Crystal & Symmetry & Case & Theory & Remark & Result & experiment \\
\hline
hexavanadium tridecaoxide & C2/m & - & LDA & - & elastic stiffness coefficient c$_{33}$ 342 GPa; elastic stiffness coefficient c$_{44}$ 67.9 GPa; elastic stiffness coefficient c$_{66}$ 57.0 GPa & - \\
aluminum antimonide & F$\bar{4}$3m & - & HSE06+D3 & of the electrons alone, at long wavelengths & n 3.13; birefringence 0.000 & refractive index 3.2 (cubic, at 5000 nm) \\
osmium sesquisilicide & Pbcn & - & GGA-PBEsol & - & calculated band gap 0.83 eV & band gap 2.3 eV (Ru2Si3 type, orthorhombic, 300 K, direct) \\
chromium tribromide & R$\bar{3}$ & - & r²SCAN+D4 & without LO-TO splitting & highest-frequency Γ mode without LO–TO splitting 304 cm-1 & highest zone-centre phonon 278 cm⁻¹ (rhombohedral BiI3 type, single crystal, Raman spectroscopy) \\
cadmium telluromolybdate & P$\bar{4}$2$_{1}$m & - & r²SCAN0 & - & calculated band gap 5.44 eV & band gap 3.59 eV (tetragonal) \\
gadolinium orthoferrite & Pnma & - & GGA-PBE & the highest polar mode's & Γ-point TO mode frequency 496 cm-1 & - \\
RbSb & P2$_{1}$2$_{1}$2$_{1}$ & - & r²SCAN & - & volume per atom 43.4 A^3/atom & volume 42.17 Å³/atom (diffraction) \\
spinel sodium tungstate & - & - & r²SCANh & - & formation energy -2.32 eV atom⁻¹ & formation enthalpy -1542 kJ/mol (298 K, Kubaschewski's thermochemical tables) \\
dicopper antimonide & P4/nmm & single point on the r2SCAN geometry & RPA & - & energy of cohesion 3.12 eV atom⁻¹ & - \\
LiCAF & P$\bar{3}$1c & - & r²SCANh & - & calculated minimum direct band gap 9.96 eV & optical gap 11.07 eV (VUV absorption edge at 112 nm) \\
wurtzite magnesium telluride & P6$_{3}$mc & - & GGA-PBE & - & formation energy -0.88 eV atom⁻¹ & formation enthalpy -209.3 kJ/mol, or -1.085 eV/atom (wurtzite, 298 K) \\
pyrite cobalt disulfide & - & - & PET-OMATPES (a learned potential that was trained on r²SCAN), at its own relaxed structure and not DFT's & - & volume per atom 14.1 A^3/atom & volume 14.16 Å³/atom (295 K, diffraction) \\
IrO2 & P42/mnm & - & r²SCAN0 & - & formation energy -0.93 eV atom⁻¹ & formation enthalpy -250 kJ/mol \\
BiCu3S3 & P212121 & - & OFR2 & - & cell length a 6.599 Å; lattice constant b 7.446 Å; c-axis lattice parameter 10.528 Å & a = 6.716, b = 7.723, c = 10.395 Å (diffraction, on the paper's own axes) \\
Tl$_{4}$PbTe$_{3}$ & I4/mcm & cell and ions relaxed in r2SCAN+rVV10 & HISS & - & calculated minimum direct band gap 0.44 eV & band gap 0.19 eV (tetragonal, single crystal, ellipsometry / UV-vis diffuse reflectance) \\
A15 Cr3Ga & Pm-3n & - & r²SCAN+D3 & - & volume per atom 14.0 A^3/atom & volume 12.58 Å³/atom (diffraction) \\
manganese metagermanate & Pbca & - & PBE+D3 & D3 may have made this false & spin moment of manganese 4.02 Bohr magnetons & ordered moment 4.37 μB (orthorhombic, for Mn, 1.1 K, Mn I site) \\
langasite-type CTGS & - & - & r²SCAN+D4 & - & static dielectric constant ε$_{0}$ 24.3 & static permittivity 16.5 (langasite type, single crystal, along a, 298 K) \\
orthorhombic copper germanate & Pmma & - & r²SCAN+U+rVV10 & - & calculated minimum direct band gap 2.67 eV & CuGeO3 (dehydrated dioptase type, R-3): band gap 3.47 eV (powder, 300 K, UV-VIS reflectance) \\
BaEu2ZnO5 & Pnma & - & B3LYP & - & calculated minimum direct band gap 3.02 eV & - \\
B2 ruthenium aluminide & - & - & revPBE & - & bulk modulus B 198 GPa & bulk modulus 208 GPa \\
K3SmAs2S8 & #15 & - & vdW-DF3-opt2 & - & cell length a 10.329 Å; lattice constant b 18.556 Å; c-axis lattice parameter 8.725 Å; beta 116.40 degrees & - \\
hcp magnesium & - & - & rVV10 & - & bulk modulus B 37 GPa & bulk modulus 35 GPa (hcp, 298 K) \\
LBO (LiB3O5) & Pna21 & on the r2SCAN structure & G0W0@r²SCAN & - & calculated minimum direct band gap 9.96 eV & band gap 7.75 eV (298 K, direct) \\
C1b MnPtSn & - & - & PBE0 & - & spin moment of manganese 4.37 Bohr magnetons & ordered moment 3.52 μB (cubic half-Heusler, for Mn, 2 K, powder neutron diffraction) \\
triclinic copper tungstate & - & - & r²SCAN+rVV10 & - & spin moment of copper 0.68 Bohr magnetons & ordered moment 0.67 μB (for Cu) \\
SbSeI & Pnma & on the r2SCAN+rVV10 structure & an optimally tuned hybrid with spin-orbit coupling & - & calculated band gap 2.03 eV & band gap 1.7 eV (single crystal, indirect) \\
β-potassium borohydride & - & - & HSE & - & cell length a 4.723 Å; c-axis lattice parameter 6.626 Å & a = 4.684, c = 6.571 Å (diffraction) \\
xenotime-type scandium phosphate & - & - & r²SCAN & - & formation energy -3.16 eV atom⁻¹ & - \\
gadolinium gallium garnet & Ia$\bar{3}$d & - & vdW-DF2 & - & formation energy -2.70 eV atom⁻¹ & - \\
YNiSb & F-43m & - & GGA-PBEsol & - & formation energy -0.95 eV atom⁻¹ & - \\
defect chalcopyrite HgGa2Se4 & I-4 & on the r2SCAN+rVV10 structure & G0W0@r²SCAN & - & calculated minimum direct band gap 2.18 eV & smallest direct gap 1.95 eV (thiogallate, 300 K, optical) \\